Calculated properties

In the lab, IrS2 (Pnma) shows an optical gap of 0.9 eV (298 K). IrS2 (Pnma) was studied in hybrid DFT (HSE06), where its computed band-gap energy equals 1.39 eV.
Within r²SCAN+D3, TbPO4 (I41/amd) is found to have a G (polycrystalline average) of 65.4 GPa, an isotropic Young's modulus of 172 GPa, a Poisson coefficient ν in the isotropic approximation of 0.319, a second-order elastic constant C11 of 300 GPa, a second-order elastic constant C12 of 32.0 GPa and a second-order elastic constant C13 of 104 GPa.
Experimentally, ZrNiSn (F-43m) has a band gap of 0.45 eV (half-Heusler, single crystal, optical reflectivity with Kramers-Kronig analysis). Within PBEsol+DMFT at 600 K with a fixed double counting, paramagnetic, ZrNiSn half-Heusler (using the r²SCAN-relaxed structure) is found to have a computed band-gap energy of 0.50 eV.
In the lab, Cr3Si (Pm-3n) shows a volume of 11.81 Å³/atom (diffraction). Cr3Si (Pm-3n) was studied in HSEsol, where its cell volume per atom equals 14.0 Å³ per atom.
Within r²SCANh, La3S4 (I-43d) is found to have a G (polycrystalline average) of 22.1 GPa, an isotropic Young's modulus of 60.9 GPa, a Poisson coefficient ν in the isotropic approximation of 0.379, a second-order elastic constant C11 of 106 GPa, a second-order elastic constant C12 of 72.5 GPa and a second-order elastic constant C13 of 72.5 GPa.
In the lab, BiTaO4 (Pnna) shows a volume of 13.72 Å³/atom (diffraction). Within r²SCAN+D4, BiTaO4 (Pnna) is found to have a cell volume per atom of 13.8 Å³ per atom.
Measurements on FeBr2 (P-3m1) find an ordered moment of 4.4 μB (hexagonal, for Fe, neutron diffraction). FeBr2 (P-3m1) was studied in r²SCAN0, where its spin magnetic moment of Fe equals 3.69 μB.
CaV2O6 (C2/m) was studied in r²SCANh, where its high-frequency relative permittivity equals 3.54.